Computed values

Q: What does HSE06@PBE give for the (110) surface plane of 3C-SiC (film thickness: 12.3 Å, termination: H)?
A: The theoretical direct band gap is 2.762 eV.
As measured, bulk SiC (3C, F-43m) has a smallest direct gap of 6.0 eV (298 K).

Task: estimate the DFT-PBEsol result for FeCu (P4/mmm, tetragonal).
Answer: net magnetization 1.25 μ_B/atom
As measured, FeCu (alloy, Fm-3m) has a saturation moment per atom of 1.162 μB (0 K, saturation magnetization).

Task: estimate the DFT-PBE result for a neutral S vacancy in Pb3S2Se (P-3m1) (24-atom cell, from the pure elements).
Answer: E_form 2.13 eV

Task: estimate the DFT (LDA) result for the (010) surface plane of ZrTi2N3 (Immm, orthorhombic) (6.6 Å thick film) (remark: doubtful: it includes the strain energy of another functional's geometry).
Answer: γ_surf 1.76 J m-2

Task: estimate the SevenNet-l3i5 (machine-learned potential) result for wilkmanite (Ni3Se4) (C2/m, monoclinic).
Answer: atomic volume 16.8 A^3/atom
In the lab, it shows a volume of 16.79 Å³/atom (diffraction).

Q: What does PET-OMat-S (machine-learned potential) give for TaRuN (P4/nmm, tetragonal)?
A: The bulk modulus is 285 GPa.

Q: What does HSE06@PBE give for RbKMg2F6 (P4/mmm, tetragonal)?
A: The theoretical maximum bandgap in the neighbourhood of the Fermi energy is 9.499 eV and the theoretical E_gap (HOMO-LUMO) is 9.499 eV.

Q: What does DFT-r2SCAN give for the neutral Sn_S defect (site 3 of 3) in a sheet of TaSn2S5Se (36 atoms per supercell)?
A: The density of states within about 0.4 eV of the Fermi energy is 0.228 states/eV per atom.

Q: What does DFT-r2SCAN give for the neutral Vac_Y defect (next to 1 S and 2 Se) in Y4SeSTe4 (Imm2, orthorhombic) (30 atoms per supercell, pure elements as reference)?
A: The E_form is 5.55 eV.

Task: estimate the DFT-PBEsol result for the Ta_Hf defect in HfNi3 (P63/mmc, hexagonal) (substitution level 1/6).
Answer: density of states within about 0.4 eV of the Fermi energy 0.386 states/eV per atom

Q: What does DFT-r2SCAN give for ordered CdS0.75Te0.25 (P3m1, trigonal)?
A: The cell length a is 4.279 Å, the cell parameter along the c axis is 13.98 Å, the mass density is 5.046 g/cm3, the average nearest-neighbor distance ⟨d_NN⟩ is 2.580 Å and the Te–neighbour distance averaged over the 4 closest atoms is 2.777 Å.

Q: What does DFT-PBE give for the Sb_Ge defect (site 1 of 3) in ordered Ge0.3Si0.7 (Cm, monoclinic) (substitution level 1/9)?
A: The theoretical maximum bandgap in the neighbourhood of the Fermi energy is 0.397 eV and the theoretical E_gap (HOMO-LUMO) is 0.000 eV.
Measurements on Ge0.3Si0.7 (alloy, amorphous) find an optical gap of 1.5 eV (film, hydrogenated amorphous alloy).

Q: What does DFT-PBEsol give for Ir3Pt (Pmmn, orthorhombic)?
A: The cell length a is 2.728 Å, the b lattice parameter is 3.849 Å, the cell parameter along the c axis is 10.90 Å, the mass density is 22.40 g/cm3, the average nearest-neighbor distance ⟨d_NN⟩ is 2.690 Å and the min. internuclear distance is 2.669 Å.

Task: estimate the GLLB-SC result for BN (P-6m2, hexagonal).
Answer: electron band mass 0.85 mₑ

Q: What does DFT-r2SCAN give for the neutral Vac_Ca defect in CaPd2P2 (I4/mmm, tetragonal) (25 atoms per supercell)?
A: The density of states within about 0.4 eV of the Fermi energy is 0.409 states/eV per atom.

Task: estimate the DFT-r2SCAN result for the N_O defect in wurtzite MgO (x_N = 4.17%).
Answer: total spin moment m_s of the cell 1 μ_B and highest spin moment of any atom 0.618 μ_B

Task: estimate the RPBE result for Zr5C2N3 (R-3m, rhombohedral).
Answer: density of states within about 0.4 eV of the Fermi energy 0.261 states/eV per atom

Task: estimate the PW91 result for L10 FeNi (P4/mmm).
Answer: theoretical electronic band gap 0.00 eV

Task: estimate the MACE-MPA-0+D3(BJ) (machine-learned potential) result for the neutral Vac_Si defect (site 2 of 2) in ordered Ge0.25Si0.75O2 (Cmmm, orthorhombic) (24 atoms per supercell, pure elements as reference).
Answer: E_form 13.89 eV

Q: What does DFT-PBEsol give for rhombohedral perovskite CsGeBr3?
A: The cell length a is 7.757 Å and the cell parameter along the c axis is 9.625 Å.
In the lab, it shows a = 7.899, c = 9.998 Å (powder X-ray diffraction).

Q: What does DFT-PBEsol give for ordered In0.5Al1.5O3 (R3, rhombohedral)?
A: The theoretical electronic band gap is 3.45 eV.

Task: estimate the HSE06@PBE result for the neutral Cl_Br defect in ordered NaBr0.5Cl0.5 (P4/mmm, tetragonal) (32 atoms per supercell).
Answer: theoretical maximum bandgap in the neighbourhood of the Fermi energy 5.756 eV and theoretical E_gap (HOMO-LUMO) 5.756 eV

Q: What does DFT-PBE give for the (0001) surface plane of Mn3Sn (P63/mmc, hexagonal) (4.3 Å thick film) (remark: doubtful)?
A: The γ_surf is 1.47 J m-2.

Q: What does DFT-PBE give for the (11-20) surface of Zr2CN (R-3m) (4.9 Å film)?
A: The density of states within about 0.2 eV of the Fermi energy is 0.421 states/eV per atom.

Task: estimate the PET-OMAD-S (machine-learned potential) result for the (001) surface plane of rutile VO2 (P42/mnm, tetragonal) (5.4 Å thick film).
Answer: γ_surf 1.23 J m-2

Task: estimate the DFT-r2SCAN result for GdInN2 (R-3m).
Answer: atomic volume 14.0 A^3/atom

Q: What does vdW-DF-cx give for the Ag_Zn defect (12-fold site) in Ta4Zn5 (I4/mmm, tetragonal) (x_Ag = 20%)?
A: The density of states within about 0.4 eV of the Fermi energy is 0.535 states/eV per atom.

Task: estimate the DFT-PBEsol result for a (111) film of Ir (about 11 Å thick, with Ru for the outermost Ir).
Answer: density of states within about 0.2 eV of the Fermi energy 1.154 states/eV per atom

Task: estimate the PBE+D3(BJ) result for In3GaSe3S (Pm, monoclinic).
Answer: enthalpy of formation -0.52 eV/atom

Task: estimate the SevenNet-0 (machine-learned potential) result for orthorhombic Ni2Si.
Answer: atomic volume 10.9 A^3/atom
When it is measured, the volume is 10.87 Å³/atom (diffraction).

Task: estimate the WC result for a neutral O vacancy (4-fold site) in Sr2GaTaO6 (I4/m) (30-atom cell, from the pure elements) (remark: doubtful: it includes the strain energy of another functional's geometry).
Answer: E_form 5.43 eV

Q: What does PET-OMAD-S (machine-learned potential) give for the Si_As defect (site 2 of 2) in ordered TaAs0.75P0.25 (C2, monoclinic) (substitution level 1/12)?
A: The substitution energy E_sub is 0.42 eV.